HSE06 gives ZnIr2Ga (Fm-3m) (on the lattice of ZnCo2Ga) (remark: without LO-TO splitting) a highest phonon wavenumber at q = 0 (without LO–TO splitting) of 307 cm-1. PBEsol predicts that WNi2 (P6/mmm) (remark: without LO-TO splitting) has a highest phonon wavenumber at q = 0 (without LO–TO splitting) of 329 cm-1. r2SCAN predicts that Y2N (R-3m) (at the lattice parameters of In2N) (remark: without LO-TO splitting) has a highest phonon wavenumber at q = 0 (without LO–TO splitting) of 451 cm-1. PET-OMAD-S (machine-learned potential) gives W4GaC2As (P-6m2) (remark: without LO-TO splitting) a highest phonon wavenumber at q = 0 (without LO–TO splitting) of 648 cm-1. HSE06 gives Sc2PBi (P63/mmc) (+1.5% biaxial (11-20) strain at constant perpendicular cell length) (remark: without LO-TO splitting) a highest phonon wavenumber at q = 0 (without LO–TO splitting) of 283 cm-1. PBEsol gives Rh2ZnIn (P4/mmm) (remark: without LO-TO splitting) a highest phonon wavenumber at q = 0 (without LO–TO splitting) of 212 cm-1. HSE06 gives YPb2SbO6 (C2/m) (remark: without LO-TO splitting) a highest phonon wavenumber at q = 0 (without LO–TO splitting) of 749 cm-1. PET-MAD-S 1.6+D3(BJ) (machine-learned potential) gives MgCdZn2Se4 (I-42m) (remark: without LO-TO splitting) a highest phonon wavenumber at q = 0 (without LO–TO splitting) of 316 cm-1. r2SCAN gives Nb5In (P4/mmm) (+1.2% (001) biaxial strain) (remark: without LO-TO splitting) a highest phonon wavenumber at q = 0 (without LO–TO splitting) of 222 cm-1. PBEsol gives GaAlB2As4 (Cm) (at the lattice parameters of GaAlB2P4) (remark: without LO-TO splitting) a highest phonon wavenumber at q = 0 (without LO–TO splitting) of 745 cm-1. r2SCAN predicts that ZnPbF6 (R-3) (under uniaxial strain of +3% in the [1-100] direction, other dimensions fixed) (remark: without LO-TO splitting) has a highest phonon wavenumber at q = 0 (without LO–TO splitting) of 544 cm-1. r2SCAN predicts that HfPt4 (I4/m) (at the lattice parameters of VPt4) (remark: without LO-TO splitting) has a highest phonon wavenumber at q = 0 (without LO–TO splitting) of 181 cm-1. MACE-MPA-0 (machine-learned potential) predicts that TiZrSnC (P63mc) (remark: without LO-TO splitting) has a highest phonon wavenumber at q = 0 (without LO–TO splitting) of 460 cm-1. HISS predicts that L21 TiCu2Al (+1.6% (001) biaxial strain) (remark: without LO-TO splitting) has a highest phonon wavenumber at q = 0 (without LO–TO splitting) of 314 cm-1. LDA predicts that tin monoxide (Pmn21) (remark: without LO-TO splitting) has a highest phonon wavenumber at q = 0 (without LO–TO splitting) of 480 cm-1. r²SCAN+D3(BJ) gives SiGeCl4 (Pmn21) (remark: without LO-TO splitting) a highest phonon wavenumber at q = 0 (without LO–TO splitting) of 610 cm-1. r2SCAN predicts that aluminum monoxycarbide (R-3m) (at 12 GPa) (remark: without LO-TO splitting) has a highest phonon wavenumber at q = 0 (without LO–TO splitting) of 846 cm-1. PBEsol predicts that FePt2Ni (P4/mmm) (remark: without LO-TO splitting) has a highest phonon wavenumber at q = 0 (without LO–TO splitting) of 235 cm-1. r2SCAN predicts that Ba2SrTe3 (P-3m1) (remark: without LO-TO splitting) has a highest phonon wavenumber at q = 0 (without LO–TO splitting) of 141 cm-1. When unstrained CuInS2 (I-42d) is measured, the highest zone-centre phonon is 328 cm⁻¹ (infrared spectroscopy). PBEsol predicts that chalcopyrite copper indium sulfide (I-42d) (-3% (001) biaxial strain) (remark: without LO-TO splitting) has a highest phonon wavenumber at q = 0 (without LO–TO splitting) of 332 cm-1. HSE06 gives NbTiC2 (Pmmn) (remark: without LO-TO splitting) a highest phonon wavenumber at q = 0 (without LO–TO splitting) of 668 cm-1. HSE06 gives sodium bismuth titanate (R3) (remark: without LO-TO splitting) a highest phonon wavenumber at q = 0 (without LO–TO splitting) of 841 cm-1. LDA gives Mg4PdAg (P4/mmm) (remark: without LO-TO splitting) a highest phonon wavenumber at q = 0 (without LO–TO splitting) of 301 cm-1. r2SCAN gives ScZrRhCu (F-43m) (at 12 GPa) (remark: without LO-TO splitting) a highest phonon wavenumber at q = 0 (without LO–TO splitting) of 258 cm-1.